Calculated properties

[WC] Cr2HfN3 (I4/mmm, no. 139): density of states within about 0.2 eV of the Fermi energy = 0.427 states/eV per atom, spin polarisation near the Fermi level = 32.12 %, largest single-site spin moment (m_max) = 2.446 Bohr magnetons
[LDA] HfCl4 (P2/c, no. 13), -1% strain applied along the [001] axis (remark: doubtful: the differences between the cells may be largely numerical noise or rounding): m_h* (harmonic average over directions) = 1.536 mₑ
[PBEsol] Cu2Cd2N (P4/mmm): ΔE_f = 0.3 eV/atom
[PBE] InGaNAs (P3m1): density of states within about 0.2 eV of the Fermi energy = 0.106 states/eV per atom
[Stillinger-Weber (force field)] zinc-blende CdS, -2% strain applied along the [001] axis: strain energy per atom = 2.773 meV/atom, stress along the uniaxial loading direction (positive for tension) = -1.776 GPa
[GW (G0W0 from PBE)] AlB3N4 (Pmm2): calculated band gap = 4.1 eV
[PBEsol] SnPdY (F-43m, no. 216): bulk modulus B_0 = 93 GPa
[GLLB-SC] open-framework Si (Si24), pressurized to 8 GPa: electron effective mass m* = 0.30 mₑ; vs experiment: Si (Fd-3m) at ambient pressure: electron mass = 0.191 mₑ (the transverse mass)
[GFN1-xTB (tight binding)] zinc-blende InAs (F-43m), +2% uniaxial strain along [111]: lowest q = 0 optical phonon frequency ν_opt (minus sign if imaginary) = 223.9 1/cm
[PBE+U] PtSc2EuSi3 (Pnma, no. 62): ΔE_f = -0.8 eV/atom
[PBEsol] PtNiSi2 (Pmn21), +1% uniaxial strain along [100]: maximum first-shell Ni–neighbour separation r_max = 2.798 angstrom, avg. transverse strain ε_T = -0.396 %
[PET-MAD-S 1.6 (machine-learned potential)] TlKCl2 (P-3m1, no. 164): elastic stiffness coefficient c44 = 12.71 GPa, Poisson's ratio (Voigt–Reuss–Hill average) = 0.286, polycrystalline longitudinal sound velocity = 2.829 km/s, polycrystalline shear wave velocity = 1.548 km/s, Debye temperature from elastic constants = 161.4 K